Calculated properties

WO3 (No. 129) / PET-MAD-S 1.6 (machine-learned potential) / energy relative to the Pbcm structure 6.04 meV/atom
PbCdSe2 (No. 8) / GGA-PBEsol / volume 25.2 Å³/atom
KBiRu2O6 (Imm2), -4.5% uniaxial strain along [001] / r2SCAN meta-GGA / density of states within about 0.2 eV of the Fermi level 0.266 states/eV per atom / spin polarisation near the Fermi level -98.70 % / largest spin moment on one atom 1.395 μB / energy relative to the unstrained cell 13.37 meV/atom / uniaxial stress, positive in tension -7.728 GPa
Sr2PbZr3O9 (No. 123), at 4 GPa / HSE06 hybrid DFT / computed smallest direct gap 4.300 eV
HfTiTa2N4 (P2/m) / SevenNet-l3i5 (machine-learned potential) / volume 10.8 Å³/atom
gamma-HAlO2 (No. 36), +1.6% biaxial strain in the (010) plane / DFT-LDA / energy relative to the unstrained cell 4.965 meV/atom / mean in-plane stress, positive in tension 6.447 GPa
SiGeC14 (Imm2), +1.5% biaxial strain in the (001) plane / GGA-PBE / energy relative to the unstrained cell 6.965 meV/atom / mean in-plane stress, positive in tension 10.78 GPa
SnSi2 (No. 225) / GFN1-xTB (tight binding) / volume 21.8 Å³/atom
InI3, nanosheet / GGA-PBEsol / ionization energy 6.31 eV
alpha-PbO2-type GeO2 / HSEsol / computed band gap 3.72 eV; vs expt.: GeO2 (rutile, P42/mnm): band gap = 4.68 eV (10 K, optical absorption)
Gd2Ni3Ga2 (Pmma) / PBE+U / energy of formation -0.51 eV/atom
MgGa2S2Se2 (C2) / GGA-PBE / hole mass (harmonic mean over directions) 0.544 m_e
orthorhombic SnF2 / DFT-LDA (remark: doubtful: it includes the strain energy of another functional's geometry) / energy of formation -2.39 eV/atom; vs expt.: SnF2 (monoclinic, C2/c): formation enthalpy = -649 kJ/mol, or -2.24 eV/atom
HgCd2Zn2S5 (R3m), +2% biaxial strain in the (0001) plane / CHGNet 0.3.0 (machine-learned potential) / volume 24.3 Å³/atom
CuWO4 (No. 2) / GGA-PBE (remark: doubtful: the gap is so narrow that the bands may be crossed or inverted) / computed band gap 0.10 eV; vs expt.: band gap = 2.3 eV (triclinic, wolframite-related, 300 K, optical absorption)
TaMoS4 (P-6m2), +3% biaxial strain in the (0001) plane / PBE+D3(BJ) / density of states within about 0.2 eV of the Fermi level 0.410 states/eV per atom / energy relative to the unstrained cell 25.32 meV/atom / mean in-plane stress, positive in tension 7.303 GPa